DFT results

HSE (33% exact exchange) defect energies in mass action gives SnS grown at 370 °C (anion share 1) with Na at a doping level of 10^18.4 cm⁻³ (remark: in holes, at the solubility limit) a log10 of the doping limit per cm³ of 19.33.

DFT (r2SCAN) gives Y₃Ni₂In in Amm2 a density of 6.12 g/cm³, an energy above competing phases of 34 meV/atom, a cohesive energy of 4.46 eV/atom and a states at Fermi level of 0.55 per eV per atom.

r2SCAN+rVV10 predicts that Nb₂CSe₂ in P3m1 has a volume of 17 Å³/atom.

DD-RSH-CAM predicts that Ca26MgO27 in Fm-3m has a calculated band gap of 7.2 eV.

DFT (r2SCAN) gives W₂CoB₂ in Immm a density of 14.65 g/cm³, an energy above competing phases of -17 meV/atom, a cohesive energy of 7.03 eV/atom and a states at Fermi level of 0.47 per eV per atom.

DFT (r2SCAN) predicts that TlTi6S8 in P-3 has a density of 4.64 g/cm³, an energy above competing phases of 0 meV/atom, a cohesive energy of 5.14 eV/atom and a states at Fermi level of 0.40 per eV per atom.

r2SCAN with spin-orbit coupling gives Sc₄O₄SeS in P3̄m1 a band gap with spin-orbit coupling in r2SCAN of 1.31 eV.

r2SCAN+rVV10 predicts that PbZr₃Si₄O₁₆ in I4̄2d has a net magnetic moment of 0.0 μB/atom.

r2SCAN+rVV10 gives Na₂BaSrAs₂(001) in P4/nmm an ionisation energy by the slab's functional of 1.94 eV and an electron affinity by the slab's functional of 1.20 eV.

G0W0 from r2SCAN predicts that PbZrSi₂O₈ in I4̄m2 has a calculated band gap by G0W0 of 3.54 eV.

Measurements on HfN (Fm-3m) find a density of 13.8 g/cm³ (NaCl type, X-ray density) and a cohesive energy of 7.57 eV per atom (cubic, atomization energy from thermochemical data at 298 K). DFT (r2SCAN) gives rock-salt HfN in Fm-3m a density of 13.80 g/cm³, an energy above competing phases of 39 meV/atom, a cohesive energy of 7.45 eV/atom and a states at Fermi level of 0.30 per eV per atom.

BEEF-vdW gives Sc₂Ni₂In in P4/mbm (compare: mixture) a formation energy in BEEF-vdW of -0.528 eV per atom, a spread of the formation energy over BEEF-vdW's ensemble of 0.075 eV per atom, a spread of the energy above the mixture of its competing phases of 32 meV per atom and a share of the ensemble in which it lies below the mixture of its competing phases of 71 %.

DFT (r2SCAN) predicts that Ba₂Rh₅B₄(010) in Fmmm (alternate slab termination) has a surface energy of 1.3 J/m2.

DFT (r2SCAN) gives FeSb in Cmcm a net magnetic moment of 0.0 μB/atom.

DFT (r2SCAN) gives Pa₂C₂BrCl in P4mm a volume of 20 Å³/atom.

When Sr2CaTeO6 (P21/c) is measured, the volume is 13.91 Å³/atom (diffraction). DFT (r2SCAN) predicts that Sr₂CaTeO₆ in I4/m has a volume of 14 Å³/atom.

DFT (r2SCAN) gives Nb₂In₂C in R3̄m an energy above competing phases of 0 meV/atom and a states at Fermi level of 0.42 per eV per atom.

Measurements on V3AsN (Cmcm) find a band gap of 0 eV (filled Re3B type, a metal, no gap). DFT (r2SCAN) predicts that V3AsN in Cmcm has a calculated band gap of 0.0 eV.

DFT (r2SCAN) gives LuMg2 in P4/nmm a density of 5.00 g/cm³, an energy above competing phases of 17 meV/atom, a cohesive energy of 2.62 eV/atom and a states at Fermi level of 0.46 per eV per atom.

r2SCAN+rVV10 gives Pd4PbGeAs2 in Imm2 a density of 9.89 g/cm³, an energy above competing phases of 54 meV/atom, a cohesive energy of 4.25 eV/atom and a states at Fermi level of 0.37 per eV per atom.

a calculation of Eu²⁺'s light (r2SCAN+U ΔSCF and a learned potential's force constants) gives Na₃BO₃ in P6₃/m a width of Eu²⁺'s emission band at 300 K of 375 meV.

DFT (PBE) gives WAs in P4/nmm a net magnetic moment of 0.0 μB/atom.

Measurements on the (101) surface of TiO2 (I41/amd) find an ionisation energy of 8.07 eV ((101) face, photoelectron spectroscopy). Measurements on TiO2 (anatase, I41/amd) find an electron affinity of 3.9 eV. band alignment in G0W0 (on r2SCAN's bands) gives the (101) surface plane of anatase (TiO₂) an ionisation energy by G0W0 of 8.28 eV and an electron affinity by G0W0 at the most stable face of 4.55 eV.

VASP (PBEsol) gives MoSe₂ grown at 1100 °C (anion share 0.7) with Nb at a doping level of 10^19.2 cm⁻³ a log10 of the holes per cm³ of 18.74, an acceptor level of 0.0840 eV, a log10 of the solubility per cm³ of 21.17 and a supersaturation of -1.07 eV.

a learned potential, on slabs that it relaxed and DFT didn't predicts that Y₂Ni₂I in P6̄m2 has a mean surface energy of the equilibrium shape, from slabs that a learned potential relaxed and DFT didn't of 0.82 J/m², a share of the equilibrium shape on its main form of face, from slabs that a learned potential relaxed and DFT didn't of 47 %, a flatness of the equilibrium shape, from slabs that a learned potential relaxed and DFT didn't of 2.27, an elongation of the equilibrium shape, from slabs that a learned potential relaxed and DFT didn't of 1 and a sphericity of the equilibrium shape, from slabs that a learned potential relaxed and DFT didn't of 0.85.

DFT (r2SCAN) gives ScAl₃O₆ in R3 a net magnetic moment of 0.0 μB/atom.

VASP (PBEsol) predicts that CuAlO2, doped with 10^16 cm⁻³ Mg, grown at 1100 °C with anion share 1 and copper share 0.5 (remark: a lower limit) has a log10 of the solubility per cm³ of 21.50.

DFT (r2SCAN) predicts that C: diamond with 3 C removed, in charge state −1, structure 9e9d5a has an energy from the start of -1.26 eV.

VASP (PBEsol with hybrid band edges) gives Ge grown at 900 °C and doped with Ga to 10^20.17 cm⁻³ (remark: in holes, at the solubility limit) a log10 of the doping limit per cm³ of 20.67.

DFT (r2SCAN) gives the (101) surface of Cu2Ge5Te4Se8 in I-4 a surface energy of 0.4 J/m2.

DFT (PBEsol) predicts that Na₈(O₂)(PO₄)₂ in P1̄ has a volume of 13 Å³/atom.

DFT (PBE) predicts that SrSi2-type BaSi₂(210) has a surface energy of 0.6 J/m2.